fluorite-type platinum dialuminide(110) surface in Fm3̄m, 6.3-Å-thick slab by r2SCAN => theoretical VBM–CBM gap 0.00 eV; vs measured: bulk PtAl2 (Fm-3m): band gap 0 eV (a metal, no gap)
MnHgSeTe(112̄0) surface in P3m1, 6.6-Å-thick slab by HSE06 (remark: not the ground state) => theoretical VBM–CBM gap 1.55 eV
InBP₂(112̄0) surface in R3m, 5.4-Å-thick slab by PBE => theoretical VBM–CBM gap 0.21 eV
Bi₃SbTe₆ in Pm by LDA => theoretical VBM–CBM gap 0.28 eV
C (carbon) in Fd3̄m by PBEsol => theoretical VBM–CBM gap 4.02 eV; vs measured: band gap 5.4 eV (diamond, 300 K)
RuNiGeSi in Pm by HSE03 (remark: doubtful: the step to a band edge, which was taken from another method's bands, may not hold here) => theoretical VBM–CBM gap 0.00 eV
B3 aluminum monophosphide(110) surface, 17.5-Å-thick slab by HSE06@PBE => theoretical VBM–CBM gap 1.89 eV; vs measured: bulk AlP (F-43m): band gap 2.45 eV (300 K, indirect)
LiCuBr₂ in P4̄m2, 2D slab, 4 ML by HSE06 => theoretical VBM–CBM gap 3.67 eV
CdZnSSe in P3m1, (11-20) surface, 4.0 Å film by PBEsol => theoretical VBM–CBM gap 2.54 eV; vs measured: Cd0.5Zn0.5S0.5Se0.5 (wurtzite, P63mc): band gap 2.45 eV (film, 300 K, optical transmission)
alpha-ThSi2-type strontium disilicide(110) surface, 6.2-Å-thick slab by PBEsol => theoretical VBM–CBM gap 0.00 eV; vs measured: bulk SrSi2 (P4132): band gap 0.04 eV (infrared optical conductivity)
Hf₂TaS₅Se in Cm, 2D slab, 1 layer thick by PBE+D3(BJ) => theoretical VBM–CBM gap 0.00 eV
AuYS₂ in P3m1 by HSE06 => theoretical VBM–CBM gap 0.89 eV
Ca₄Sb₂Se(112̄0) surface in P6̄m2, 5.0-Å-thick slab by HSE06 => theoretical VBM–CBM gap 1.20 eV
Bi2Sb2SeSTe4 in Cm by PW91 => theoretical VBM–CBM gap 0.43 eV
Pb₄SnSe₅ in R3̄m by PBEsol => theoretical VBM–CBM gap 0.00 eV
ZnSiN₂ (zinc silicon nitride) in R3m, (112̄0) face, 9.3-Å-thick slab by HSE06@PBE => theoretical VBM–CBM gap 2.48 eV